{"compound": "Hg2HfZrSi2", "space_group": "No. 164", "method": "PBEsol", "density of states within about 0.2 eV of the Fermi level [states/eV per atom]": 0.735}
{"compound": "Ga2B2AsSb3", "space_group": "No. 6", "method": "MACE-MPA-0 (machine-learned potential)", "elastic Debye temperature [K]": 288.5}
{"compound": "SnGeSe2", "space_group": "No. 31", "method": "GW (G0W0@PBE)", "calculated smallest direct gap [eV]": 1.093}
{"compound": "osbornite (titanium mononitride)", "system": "+2.25% biaxial strain in the (001) plane", "method": "optB86b-vdW", "remark": "without LO-TO splitting", "highest zone-center phonon frequency [cm⁻¹]": 546}
{"compound": "MnRh2Ge", "space_group": "No. 225", "system": "on the lattice of MnCo2Ge", "method": "SevenNet-0 (machine-learned potential)", "remark": "without LO-TO splitting", "highest zone-center phonon frequency [cm⁻¹]": 291}
{"compound": "cobalt", "space_group": "No. 225", "method": "PBEsol", "density of states within about 0.2 eV of the Fermi level [states/eV per atom]": 1.142, "mean Fermi velocity [10⁵ m/s]": 3.742, "spin polarisation near the Fermi level [%]": -73.81, "shear modulus (Hill average) [GPa]": 113.9, "Young's modulus (Hill average) [GPa]": 294.5, "elastic constant C12 [GPa]": 192.9, "expt.": "Young's modulus 199.7 GPa (β (fcc), 298 K), C12 160 GPa (298 K); Co (P63/mmc): shear modulus 75 GPa"}
{"compound": "AgCu5Cl6", "space_group": "No. 156", "method": "LDA", "formation energy [eV per atom]": -0.53}
{"compound": "Pt3PdGeSi3", "space_group": "No. 6", "method": "AM05", "formation energy [eV per atom]": -0.67}